| formula | space group | case | measured | functional | remark | highest optical phonon frequency at Γ [cm-1] |
|---|---|---|---|---|---|---|
| Ta5Mn4Fe | P4/mmm | - | - | PET-OMat-S (machine-learned potential) | without LO-TO splitting | 286 |
| Pt2Ga2Sn | P-3m1 | - | - | HSE | without LO-TO splitting | 211 |
| wurtzite InN | P63mc | +0.75% biaxial strain in the (0001) plane | InN (F-43m): highest zone-centre phonon = 457 cm⁻¹ (film, Raman scattering) | LDA | without LO-TO splitting | 574 |
| nickel palladium silicide NiPdSi2 | P4mm, tetragonal | - | - | MACE-MPA-0 (machine-learned potential) | without LO-TO splitting | 340 |
| tungsten indium carbide W2In2C | P63/mmc, hexagonal | - | - | PET-OMat-S (machine-learned potential) | without LO-TO splitting | 582 |
| BaIn2O4 | P21/m | - | - | SevenNet-0 (machine-learned potential) | without LO-TO splitting | 484 |
| LaYScAlO6 | R3, rhombohedral | +0.8% (0001) biaxial strain | - | GGA-PBEsol | without LO-TO splitting | 697 |
| CsGa6 | Pm-3m | - | - | GGA-PBEsol | without LO-TO splitting | 347 |
| cesium zinc silicide Cs2ZnSi | Cmcm, orthorhombic | - | - | PET-MAD-S 1.6 (machine-learned potential) | without LO-TO splitting | 351 |
| In5GaP3Sb3 | P3m1 | - | - | PET-MAD-S 1.6 (machine-learned potential) | without LO-TO splitting | 338 |
| sodium radium rhenium oxide NaRa2ReO6 | Fm-3m, cubic | - | - | PET-MAD-S 1.6 (machine-learned potential) | without LO-TO splitting | 721 |
| CuSn4 | P3121 | - | - | GGA-PBEsol | without LO-TO splitting | 159 |